Simulation summary

According to DFT (PBE), γ-TeO2 [P212121] (+0.75% biaxial strain in the (001) plane) has a unit cell dimension a of 4.510 angstrom, a unit-cell parameter b of 5.149 angstrom, a unit-cell parameter c of 8.790 angstrom, a crystallographic density Dx of 5.193 g/cm3, an average nearest-neighbor distance of 1.899 angstrom and a minimum first-shell distance around O of 1.881 angstrom. Experiment gives TeO2 (P212121) a = 4.351, b = 4.898, c = 8.576 Å (diffraction, on the paper's own axes). Experiment gives unstrained TeO2 (paratellurite, P41212) a density of 6 g/cm³ (293 K). According to PBE+D3(BJ), TaMo3S6Se2 [Pm] (-2% biaxial strain in the (001) plane) has a unit cell dimension a of 5.469 angstrom, a unit-cell parameter b of 3.158 angstrom, a unit-cell parameter c of 12.24 angstrom, a crystallographic density Dx of 6.436 g/cm3, an average nearest-neighbor distance of 2.419 angstrom and a minimum first-shell distance around Ta of 2.419 angstrom. According to DFT (PBE), Zr4Cr3Mn5 [#194] has a unit cell dimension a of 5.041 angstrom and a unit-cell parameter c of 16.07 angstrom. At the DFT (PBE) level, B19 TiAu [#51] shows a unit cell dimension a of 4.630 angstrom, a unit-cell parameter b of 2.988 angstrom, a unit-cell parameter c of 4.943 angstrom, a crystallographic density Dx of 11.89 g/cm3 and an average nearest-neighbor distance of 2.834 angstrom. In the lab, it shows a = 4.632, b = 2.949, c = 4.886 Å (polycrystal, 300 K, X-ray diffraction, on the paper's own axes). According to PBE+D3(BJ), Mn2Sb2Te5 [#164] (-0.75% uniaxial strain along [11-20]) has a unit cell dimension a of 4.138 angstrom, a unit-cell parameter c of 16.73 angstrom, a crystallographic density Dx of 6.666 g/cm3, an average nearest-neighbor distance of 2.897 angstrom, a minimum first-shell distance around Te of 2.837 angstrom and a maximum distance from Te to its first-shell neighbors of 3.166 angstrom. At the DFT (PBE) level, PdNiGeSi [#11] shows a unit cell dimension a of 5.488 angstrom, a unit-cell parameter b of 3.449 angstrom, a unit-cell parameter c of 6.114 angstrom, a crystallographic density Dx of 7.628 g/cm3, an average nearest-neighbor distance of 2.385 angstrom and a β (conventional cell) of 90.31 °. According to DFT (PBEsol), FeSO4 [#62] (+3% uniaxial strain along [001]) has a unit cell dimension a of 8.606 angstrom, a unit-cell parameter b of 6.625 angstrom, a unit-cell parameter c of 4.951 angstrom, a crystallographic density Dx of 3.574 g/cm3, an average nearest-neighbor distance of 1.571 angstrom and a minimum first-shell distance around S of 1.474 angstrom. When FeSO4 (Pnma) is measured, a = 8.704, b = 6.801, c = 4.787 Å (293 K, diffraction, on the paper's own axes). When unstrained FeSO4 (orthorhombic) is measured, the density is 3.65 g/cm³ (298 K). At the DFT (PBE) level, rutile GeO2 [P42/mnm] (+2.25% biaxial strain in the (110) plane) shows a unit cell dimension a of 4.526 angstrom, a unit-cell parameter c of 2.971 angstrom, a crystallographic density Dx of 5.712 g/cm3, an average nearest-neighbor distance of 1.927 angstrom, a minimum first-shell distance around O of 1.917 angstrom and a maximum distance from O to its first-shell neighbors of 2.002 angstrom. Experimentally, unstrained GeO2 (C4 (rutile) type, P42/mnm) has a = 4.4, c = 2.87 Å. Experimentally, unstrained GeO2 (tetragonal, P42/mnm) has a density of 6.28 g/cm³ (single crystal). According to DFT (PBEsol), Zn2PI [P3m1] has a unit cell dimension a of 4.028 angstrom, a unit-cell parameter c of 7.152 angstrom, a crystallographic density Dx of 4.769 g/cm3 and an average nearest-neighbor distance of 2.397 angstrom. According to DFT-LDA, PbTiO4 [Cmmm] (+2.4% biaxial strain in the (001) plane) has a unit cell dimension a of 6.901 angstrom, a unit-cell parameter b of 6.924 angstrom, a unit-cell parameter c of 3.081 angstrom, a crystallographic density Dx of 7.199 g/cm3, an average nearest-neighbor distance of 2.000 angstrom and a minimum first-shell distance around Ti of 1.971 angstrom. According to PBE+D3(BJ), W3TaS4Se4 [#156] (+1.6% biaxial strain in the (0001) plane) has a unit cell dimension a of 3.304 angstrom, a unit-cell parameter c of 24.70 angstrom, a crystallographic density Dx of 8.369 g/cm3, an average nearest-neighbor distance of 2.487 angstrom, a minimum first-shell distance around S of 2.431 angstrom and a maximum distance from S to its first-shell neighbors of 2.452 angstrom. According to DFT (PBE), ordered Hf0.2Zr0.8N [#166] (-1.5% uniaxial strain along [0001]) has a unit cell dimension a of 3.252 angstrom, a unit-cell parameter c of 39.22 angstrom, a crystallographic density Dx of 8.505 g/cm3, an average nearest-neighbor distance of 2.278 angstrom, a minimum first-shell distance around Hf of 2.256 angstrom and a maximum distance from Hf to its first-shell neighbors of 2.256 angstrom. According to DFT (PBE), Ba3CdTa2O9 [#164] (+1.5% biaxial strain in the (0001) plane) has a unit cell dimension a of 6.040 angstrom, a unit-cell parameter c of 7.276 angstrom, a crystallographic density Dx of 7.443 g/cm3, an average nearest-neighbor distance of 2.209 angstrom, a minimum first-shell distance around Ba of 2.952 angstrom and a maximum distance from Ba to its first-shell neighbors of 3.026 angstrom. As measured, unstrained Ba3CdTa2O9 (P-3m1) has a = 5.871, c = 7.242 Å (powder XRD). At the DFT (PBE) level, Ga2Al3P3As2 [#160] (-0.75% biaxial strain in the (0001) plane) shows a unit cell dimension a of 3.929 angstrom, a unit-cell parameter c of 48.66 angstrom, a crystallographic density Dx of 3.548 g/cm3, an average nearest-neighbor distance of 2.402 angstrom, a minimum first-shell distance around Ga of 2.387 angstrom and a maximum distance from Ga to its first-shell neighbors of 2.483 angstrom. At the DFT (PBE) level, LuAuGe [#186] (-0.75% uniaxial strain along [11-20]) shows a unit cell dimension a of 4.454 angstrom, a unit-cell parameter c of 7.181 angstrom, a crystallographic density Dx of 12.04 g/cm3, an average nearest-neighbor distance of 2.746 angstrom, a minimum first-shell distance around Au of 2.648 angstrom and a maximum distance from Au to its first-shell neighbors of 2.947 angstrom. In experiments on unstrained LuAuGe (P63mc), a = 4.377, c = 7.117 Å (single crystal, 295 K, single-crystal X-ray diffraction). According to DFT (PBEsol), RuPdNi2Ge4 [Pm] (-2.25% biaxial strain in the (001) plane) has a unit cell dimension a of 5.550 angstrom, a unit-cell parameter b of 3.149 angstrom, a unit-cell parameter c of 6.370 angstrom, a crystallographic density Dx of 9.179 g/cm3, an average nearest-neighbor distance of 2.391 angstrom and a minimum first-shell distance around Ni of 2.398 angstrom.